Experimentally, CaFeGe2O6 (C2/c) has an ordered moment of 4.4 μB (for Fe, 4 K, neutron powder diffraction). According to r2SCAN+U, clinopyroxene CaFeGe2O6 has a maximum magnetic moment on an individual atom of 3.48 μ_B, a μ_0M of 0.00 T and a ferromagnetic stabilization energy relative to the lowest competing magnetic order of -3 meV per magnetic atom.
According to DFT (r2SCAN), Sc2PdGe [Fm-3m] has a heat of formation of -0.8 eV/atom.
According to r2SCAN+U, ZnV2O6 [Pbcn] has an ε_∞ of 6.54, a min. optical phonon freq. of 68 cm-1, a wavenumber of the highest vibrational mode at the Brillouin zone center with TO–LO splitting of 931 cm-1, a highest principal index of refraction of 2.67 and a largest principal Born effective charge of V of 6.81 e.
At the TASK level, ordered Mg0.125Zn0.875O [P3m1] shows a calculated bandgap of 2.4 eV.
According to DFT (PBEsol), PrSbTe [P4/nmm] (wavelength: 555, thickness: 200) has a minimum principal-axis plasma energy ħω_p,min of 1.78 eV, an intermediate-to-maximum principal plasma frequency ratio of 1, a R at 555 nm of 38 %, a plasmonic figure of merit −ε′/ε″ at 555 nm of 0.00, a L* of 67.8 and a CIE a* of -6.
According to DFT (r2SCAN), anti-CdI2-type dititanium oxide [P-3m1] has a bulk modulus B_0 of 198 GPa.
According to DFT (r2SCAN), Co3Ho2Tm2 [R-3m] has a bulk modulus B_0 of 64 GPa.
According to DFT (r2SCAN), a (10-11) slab of Nb2O8Sr3 [R-3m] has an ionization energy of 5.2 eV.
At the DFT (r2SCAN) level, Au6CuMg5 [Immm] shows a bulk modulus B_0 of 99 GPa.
At the r2SCAN+rVV10 level, double perovskite La2O6PtZn shows a bulk modulus B_0 of 171 GPa.
According to hybrid DFT (HSE06), Ba3In2N4 [Pnna] has a heat of formation of -0.3 eV/atom.
At the r2SCAN, with HSE06's ε∞ level, Ag2MnGeS4 [I-4] shows a static dielectric constant of 8.
At the DFT (r2SCAN) level, a (10-14) slab of B2BaO6Sn [R-3] shows a surface energy γ of 0.8 J/m².
At the DD-RSH-CAM with spin-orbit coupling level, ordered CdTe0.25Se0.75 [Pmm2] shows a calculated minimum direct energy gap less the fundamental gap with the dielectric-dependent range-separated hybrid DD-RSH-CAM of 0.00 eV.
According to DFT (r2SCAN), the (102) surface of SrAg6Sn2 [P4/mmm] has a surface energy γ of 0.7 J/m².
At the hybrid DFT (HSE06) level, AgCdInSe3 [Cm] shows a heat of formation of -0.6 eV/atom.